Simulation summary

[DFT-PBEsol] MgO in No. 225, +2.4% biaxial strain in the (110) plane: strain energy = 11.31 meV/atom, mean in-plane stress (negative in compression) = 8.351 GPa
[PET-OMat-S (machine-learned potential)] HfAuGa in No. 216: bulk modulus K = 124 GPa
[vdW-DF3-opt1] ZrGaAl2 in I4/mmm, at 15 GPa: mean density of states in a window of roughly ±0.2 eV centred on EF = 0.293 states/eV per atom, ⟨vF⟩ = 6.778 10⁵ m/s
[DFT-PBEsol] Cs2Mg2AsSb in No. 99: stiffness matrix element C13 = 11.48 GPa, stiffness matrix element C33 = 25.38 GPa, stiffness matrix element C44 = 9.97 GPa, νH = 0.213, longitudinal wave speed cL in a polycrystal = 3.009 km/s, polycrystalline transverse sound velocity = 1.817 km/s
[DFT-PBEsol] Mg2SnGeP4 in No. 82 (remark: doubtful): conduction-band effective mass = 0.21 m0
[DFT-PBEsol] cubic double perovskite Sr2AlTaO6, +3% biaxial strain in the (110) plane, other dimensions held: computed bandgap = 3.44 eV
[DFT (LDA)] WRu3C4 in No. 160 (remark: doubtful: it relaxed to a cell whose proportions differ from the given one's by over 8%): V/N = 11.2 Å^3/atom
[DFT-PBEsol] 2H-SiC: computed bandgap = 2.12 eV; vs measured: band gap 3.33 eV (2H, indirect)
[DFT-HSE06] B3N2As in No. 119, at 5 GPa: computed minimum direct energy gap = 1.956 eV
[DFT-PBEsol] Sn2PbSiO8 in No. 65 (remark: without LO-TO splitting): highest-frequency Γ mode without LO–TO splitting = 756 cm^-1
[r²SCAN+D3(BJ)] Li2CS3 in No. 11 (remark: without LO-TO splitting): highest-frequency Γ mode without LO–TO splitting = 972 cm^-1
[mTASK] HfGeO4 in Cmmm: hole effective mass (harmonic mean over directions) = 1.654 m0
[BLYP] Ag3TaSSe3 in No. 160: computed minimum direct energy gap = 2.143 eV
[HSE06+D3(BJ)] LaOI in No. 129 (remark: doubtful: it includes the strain energy of another functional's geometry): heat of formation = -3.21 eV atom⁻¹
[r²SCAN+D3(BJ)-ATM] 3R-ZnIn2S4, +1% biaxial strain in the (0001) plane: strain energy = 1.838 meV/atom, mean in-plane stress (negative in compression) = 1.278 GPa
[WC] CaAg2Te2 in No. 164: computed minimum direct energy gap = 0.783 eV
[r²SCAN+D3(BJ)-ATM] Cs2GeCl6 in No. 225: computed bandgap = 2.60 eV
[SG4] Zn2InGa in No. 123: heat of formation = 0.09 eV atom⁻¹
[PBEsol+SOC] CaRuO4 in I41/a, +1% biaxial strain in the (001) plane, other dimensions held: maximum local spin moment = 0.970 μB, maximum absolute site-resolved orbital moment m_orb = 0.052 μB
[DD-RSH-CAM] monoclinic AgCNS, +4.5% shear strain between [010] and [100]: computed minimum direct energy gap = 4.815 eV
[DFT-PBEsol] Mg3CdZn2S6 in No. 156 (remark: doubtful): κph ∥ c at room temperature = 4.106 W/m-K
[PET-OMat-S+D3(BJ) (machine-learned potential)] Zn2SnGeP4 in I-4, +2.4% shear strain between [100] and [001]: strain energy = 2.337 meV/atom, τ = 1.461 GPa
[DFT-r2SCAN] Al2Se5 in No. 87, +0.5% biaxial strain in the (001) plane: lowest ω_opt(Γ) (< 0 if imaginary) = 91.31 cm^-1, direction-averaged optical dielectric constant = 8.090, n_avg (long-wavelength limit, mean over directions) = 2.844, birefringence (ne − no) = -0.717
[DFT-PBEsol] wurtz-stannite Ag2CdSiS4, +1.6% biaxial strain in the (010) plane, other dimensions held: computed bandgap = 0.94 eV; vs measured: unstrained Ag2CdSiS4 (Pmn21): band gap 2.56 eV (powder, diffuse reflectance)
[PET-MAD-S 1.6 (machine-learned potential)] BiGaO3 in R3c: V/N = 12.1 Å^3/atom
[PET-MAD-S 1.6 (machine-learned potential)] Cs2KSc3Te6 in No. 12 (remark: without LO-TO splitting): highest-frequency Γ mode without LO–TO splitting = 245 cm^-1
[optB88-vdW] TaRu5 in Cmmm (remark: doubtful: it includes the strain energy of another functional's geometry): heat of formation = -0.08 eV atom⁻¹
[rVV10] MgAcGeBr in No. 166, at 1.5 GPa: V/N = 29.8 Å^3/atom
[DFT-HSE06] Li2ZnSiSe4 in No. 82, on the lattice of Li2CdSiSe4 (remark: without LO-TO splitting): highest-frequency Γ mode without LO–TO splitting = 408 cm^-1
[DFT-HSE06] Ba2CrSbO6 in Fm-3m: conduction-band effective mass = 0.49 m0
[DFT-HSE06] KAgSbCl6 in No. 5 (remark: doubtful: the average over energy may be far from the value at the Fermi level itself, and can even change the other way): mean density of states in a window of roughly ±0.2 eV centred on EF = 0.596 states/eV per atom
[DFT-r2SCAN] SiGe3O8 in No. 10: V/N = 8.9 Å^3/atom